First-principles data

crystal & symmetry & system & measured & theory & result \\
\hline
cubic AgIr3 & Pm-3m, #221 & - & - & PET-OMAD-S (machine-learned potential) & Voigt–Reuss–Hill shear modulus 113.7 GPa; aggregate Young's modulus Y (VRH) 299.4 GPa; highest zone-center phonon frequency of the computed cell 209.8 cm^-1; mixing energy relative to Ir and Ag in the Fm-3m structure 465.8 meV atom⁻¹; polycrystalline Poisson's ratio ν (Hill average) 0.317; speed of sound (longitudinal, polycrystalline) 4.674 km s⁻¹ \\
rhombohedral GaBAs2 & R3m, #160 & +1.6% biaxial strain in the (0001) plane & - & DFT (PBEsol) & Voigt–Reuss–Hill shear modulus 61.46 GPa; aggregate Young's modulus Y (VRH) 148.0 GPa; elastic tensor component C11 156.9 GPa; elastic tensor component C12 38.01 GPa; elastic tensor component C13 38.17 GPa \\
rocksalt LiF & - & - & shear modulus 48 GPa (cubic, 293 K, polycrystal average from single-crystal data), Young's modulus 110 GPa, C11 119 GPa (NaCl type, single crystal), C12 43.3 GPa (single crystal, 298 K), C44 63.64 GPa (NaCl type, single crystal, 298 K), Poisson's ratio 0.214 & PET-OMAD-S (machine-learned potential) & Voigt–Reuss–Hill shear modulus 56.23 GPa; aggregate Young's modulus Y (VRH) 138.3 GPa; elastic tensor component C11 143.2 GPa; elastic tensor component C12 56.65 GPa; elastic tensor component C44 67.00 GPa; polycrystalline Poisson's ratio ν (Hill average) 0.230 \\
tetragonal ScInAl2N4 & P4mm, #99 & - & - & DFT (PBEsol) & Voigt–Reuss–Hill shear modulus 140.8 GPa; aggregate Young's modulus Y (VRH) 344.5 GPa; elastic tensor component C11 427.5 GPa; elastic tensor component C12 59.96 GPa; elastic tensor component C13 136.1 GPa \\
In2GaAs2Sb & I-4m2 & - & - & MACE-MPA-0 (machine-learned potential) & Voigt–Reuss–Hill shear modulus 21.00 GPa; aggregate Young's modulus Y (VRH) 55.08 GPa; elastic tensor component C11 79.85 GPa; elastic tensor component C12 23.41 GPa; elastic tensor component C13 41.15 GPa; elastic tensor component C33 66.83 GPa \\
ZrScRu2 & P4/mmm & - & - & PET-OMAD-S (machine-learned potential) & Voigt–Reuss–Hill shear modulus 71.31 GPa; aggregate Young's modulus Y (VRH) 186.7 GPa; highest zone-center phonon frequency of the computed cell 267.6 cm^-1; enthalpy of mixing ΔH_mix from the Pm-3m end members ZrRu and ScRu -61.42 meV atom⁻¹; polycrystalline Poisson's ratio ν (Hill average) 0.309; speed of sound (longitudinal, polycrystalline) 5.468 km s⁻¹ \\
hexagonal Ti3Al & P6_3/mmc, #194 & - & shear modulus 59 GPa, Young's modulus 145 GPa (α2), C11 183.2 GPa (single crystal, rectangular parallelepiped resonance), C12 87.8 GPa, C13 61.2 GPa, C33 225.1 GPa (single crystal, rectangular parallelepiped resonance) & DFT (PBEsol) & Voigt–Reuss–Hill shear modulus 60.14 GPa; aggregate Young's modulus Y (VRH) 154.9 GPa; elastic tensor component C11 196.4 GPa; elastic tensor component C12 92.25 GPa; elastic tensor component C13 68.98 GPa; elastic tensor component C33 242.7 GPa \\
TiO2(B) & C2/m, #12 & - & TiO2 (P42/mnm): Young's modulus 284.2 GPa (density 4250 kg/m3, read from graph), Poisson's ratio 0.276 (Hill average of measured elastic constants); TiO2 (phase not stated): longitudinal speed of sound 9.15 km/s (298 K); TiO2 (rutile, P42/mnm): shear modulus 112.4 GPa (298 K, isotropic average) & DFT (PBEsol) & Voigt–Reuss–Hill shear modulus 64.17 GPa; aggregate Young's modulus Y (VRH) 173.5 GPa; E − E_anatase 1.55 meV atom⁻¹; polycrystalline Poisson's ratio ν (Hill average) 0.352; speed of sound (longitudinal, polycrystalline) 8.664 km s⁻¹ \\
wurtzite CdS & P63mc & - & shear modulus 15 GPa, Young's modulus 42 GPa (hexagonal, 293 K, polycrystal average from single-crystal data), C11 85.8 GPa, C12 53.2 GPa, C13 47.9 GPa & DFT (PBEsol) & Voigt–Reuss–Hill shear modulus 17.31 GPa; aggregate Young's modulus Y (VRH) 47.50 GPa; elastic tensor component C11 86.02 GPa; elastic tensor component C12 52.73 GPa; elastic tensor component C13 45.40 GPa \\
tetragonal NaZnGe & P4/nmm, #129 & - & - & PET-OMat-S (machine-learned potential) & Voigt–Reuss–Hill shear modulus 19.88 GPa; aggregate Young's modulus Y (VRH) 49.82 GPa; elastic tensor component C11 63.93 GPa; elastic tensor component C12 9.22 GPa; elastic tensor component C13 25.45 GPa; elastic tensor component C33 55.28 GPa \\
zincblende ZnSe & - & at 2 GPa & ZnSe (F-43m) at ambient pressure: shear modulus 29.1 GPa, C11 85.9 GPa (298 K), C12 49.8 GPa (298 K), Poisson's ratio 0.28 (polycrystal, CVD); ZnSe (cubic, F-43m) at ambient pressure: Young's modulus 67.2 GPa; ZnSe (zinc blende, F-43m) at ambient pressure: C44 39.2 GPa & PET-OMAD-S (machine-learned potential) & Voigt–Reuss–Hill shear modulus 27.87 GPa; aggregate Young's modulus Y (VRH) 73.94 GPa; elastic tensor component C11 93.36 GPa; elastic tensor component C12 59.85 GPa; elastic tensor component C44 39.20 GPa; polycrystalline Poisson's ratio ν (Hill average) 0.327 \\
LiAlTe2 & I-42d & - & - & DFT (PBEsol) & Voigt–Reuss–Hill shear modulus 12.30 GPa; aggregate Young's modulus Y (VRH) 32.45 GPa; elastic tensor component C11 41.37 GPa; elastic tensor component C12 20.25 GPa; elastic tensor component C13 26.37 GPa \\
tetragonal W2Al3 & I4/mmm, #139 & - & - & PET-OMat-S (machine-learned potential) & Voigt–Reuss–Hill shear modulus 60.31 GPa; aggregate Young's modulus Y (VRH) 159.9 GPa; elastic tensor component C11 173.4 GPa; elastic tensor component C12 143.4 GPa; elastic tensor component C13 121.9 GPa; elastic tensor component C33 270.0 GPa \\
antiperovskite Sc3BPb & - & - & - & DFT (PBEsol) & Voigt–Reuss–Hill shear modulus 70.43 GPa; aggregate Young's modulus Y (VRH) 165.5 GPa; elastic tensor component C11 199.2 GPa; elastic tensor component C12 27.74 GPa; elastic tensor component C44 61.75 GPa; polycrystalline Poisson's ratio ν (Hill average) 0.175 \\
trigonal HgCdS2 & P3m1, #156 & - & - & Stillinger-Weber (force field) & Voigt–Reuss–Hill shear modulus 32.37 GPa; aggregate Young's modulus Y (VRH) 83.23 GPa; elastic tensor component C11 110.1 GPa; elastic tensor component C12 43.64 GPa; elastic tensor component C13 39.90 GPa; elastic tensor component C33 115.4 GPa \\
rocksalt PbSe & - & at 8 GPa & PbSe (Fm-3m) at ambient pressure: shear modulus 25.3 GPa (300 K, from measured sound speeds, ultrasonic pulse-echo), Young's modulus 65.2 GPa (300 K, from measured sound speeds, ultrasonic pulse-echo), C11 124 GPa (300 K), C44 15.9 GPa (300 K), Poisson's ratio 0.28; PbSe (rock salt, Fm-3m) at ambient pressure: C12 19.3 GPa (298 K) & DFT (PBEsol) & Voigt–Reuss–Hill shear modulus 37.03 GPa; aggregate Young's modulus Y (VRH) 97.38 GPa; elastic tensor component C11 227.6 GPa; elastic tensor component C12 17.84 GPa; elastic tensor component C44 15.14 GPa; polycrystalline Poisson's ratio ν (Hill average) 0.315 \\
hexagonal-diamond Ge & - & - & Ge (Fd-3m): shear modulus 55.3 GPa, Young's modulus 138 GPa & DFT (PBEsol) & Voigt–Reuss–Hill shear modulus 46.15 GPa; aggregate Young's modulus Y (VRH) 112.3 GPa; elastic tensor component C11 134.5 GPa; elastic tensor component C12 37.21 GPa; elastic tensor component C13 25.09 GPa; elastic tensor component C33 150.8 GPa \\
cubic Li2RhIn & F-43m, #216 & - & - & PET-OMAD-S (machine-learned potential) & Voigt–Reuss–Hill shear modulus 25.35 GPa; aggregate Young's modulus Y (VRH) 68.67 GPa; elastic tensor component C11 92.00 GPa; elastic tensor component C12 71.99 GPa; elastic tensor component C44 46.33 GPa; polycrystalline Poisson's ratio ν (Hill average) 0.354 \\
KScO2 & R-3m & - & - & DFT (PBEsol) & Voigt–Reuss–Hill shear modulus 66.97 GPa; aggregate Young's modulus Y (VRH) 166.1 GPa; elastic tensor component C11 230.5 GPa; elastic tensor component C12 63.99 GPa; elastic tensor component C13 42.57 GPa \\
trigonal TaNbN & P3m1, #156 & - & - & PET-OMat-S (machine-learned potential) & Voigt–Reuss–Hill shear modulus 86.11 GPa; aggregate Young's modulus Y (VRH) 230.2 GPa; elastic tensor component C11 360.9 GPa; elastic tensor component C12 136.6 GPa; elastic tensor component C13 183.0 GPa; elastic tensor component C33 400.3 GPa \\
α-Sn & Fd-3m & - & C11 69 GPa (inelastic neutron scattering), C12 29.3 GPa (gray tin), C44 36.2 GPa (gray tin); Sn (I41/amd): Young's modulus 55 GPa (polycrystal, rolled), Poisson's ratio 0.36; Sn (β (tetragonal), I41/amd): shear modulus 20.6 GPa & DFT (PBEsol) & Voigt–Reuss–Hill shear modulus 21.37 GPa; aggregate Young's modulus Y (VRH) 54.67 GPa; elastic tensor component C11 61.56 GPa; elastic tensor component C12 31.17 GPa; elastic tensor component C44 26.85 GPa; polycrystalline Poisson's ratio ν (Hill average) 0.279 \\
trigonal NbMoCN & P3m1, #156 & - & - & SevenNet-0 (machine-learned potential) & Voigt–Reuss–Hill shear modulus 108.7 GPa; aggregate Young's modulus Y (VRH) 294.4 GPa; elastic tensor component C11 444.6 GPa; elastic tensor component C12 244.7 GPa; elastic tensor component C13 257.4 GPa; elastic tensor component C33 677.7 GPa \\
orthorhombic B2NP & Pmc2_1, #26 & - & - & PET-OMat-S (machine-learned potential) & Voigt–Reuss–Hill shear modulus 212.2 GPa; aggregate Young's modulus Y (VRH) 483.1 GPa; polycrystalline Poisson's ratio ν (Hill average) 0.138; Vickers hardness (empirical model) 32.04 GPa; speed of sound (longitudinal, polycrystalline) 12.61 km s⁻¹; transverse elastic wave velocity in the polycrystal 8.168 km s⁻¹ \\
tetragonal IrCuAl2 & P4/mmm, #123 & - & - & PET-OMat-S (machine-learned potential) & Voigt–Reuss–Hill shear modulus 64.23 GPa; aggregate Young's modulus Y (VRH) 169.9 GPa; elastic tensor component C11 237.2 GPa; elastic tensor component C12 110.4 GPa; elastic tensor component C13 142.8 GPa; elastic tensor component C33 174.6 GPa \\